DFT results

GFN1-xTB (tight binding) predicts that WS2 (space group P-6m2, no. 187) (at a pressure of 1 GPa) (remark: doubtful: it relaxed to a cell whose proportions differ from the given one's by over 8%) has a volume of 17.2 Å³ per atom. In the lab, WS2 (R3m) at ambient pressure shows a volume of 17.74 Å³/atom (diffraction).
PBEsol gives WNi3 (space group P63/mmc) a volume of 11.5 Å³ per atom.
PBEsol gives Sr2HfSnO6 (space group Fm-3m, no. 225) (at a pressure of 10 GPa) a volume of 12.9 Å³ per atom.
Stillinger-Weber (force field) gives ordered Cd0.75Zn0.25S0.75Te0.25 (space group P3m1, no. 156) (at a pressure of 2 GPa) a volume of 24.7 Å³ per atom.
PET-MAD-S 1.6 (machine-learned potential) gives BaAl2O4 (space group P6322, no. 182) (+2.4% uniaxial strain parallel to [0001]) a volume of 15.1 Å³ per atom. As measured, unstrained BaAl2O4 (P6322) has a volume of 14.88 Å³/atom (diffraction).
LDA predicts that MoSn2Se3Te3 (space group P3m1, no. 156) has a volume of 25.5 Å³ per atom.
r²SCAN predicts that K2RuO2F4 (space group C2/m, no. 12) (remark: doubtful: two programs disagree under PBEsol) has a volume of 14.5 Å³ per atom.
PBEsol predicts that Cu4Cd2HfSnS8 (space group Amm2, no. 38) (-1.6% uniaxial strain parallel to [100]) has a volume of 20.6 Å³ per atom.
WC gives Pb4CdSeTe4 (space group I4/mmm) a volume of 31.7 Å³ per atom.
r²SCAN+D3(BJ) gives Hf3TiSe5Te3 (space group P3m1) (+0.8% uniaxial strain along [1-100]) a volume of 26.4 Å³ per atom.
PBEsol gives Lu2OS2 (space group P21/c, no. 14) a volume of 17.7 Å³ per atom.
r²SCAN predicts that LiAg6Al (space group P4/mmm, no. 123) has a volume of 16.6 Å³ per atom.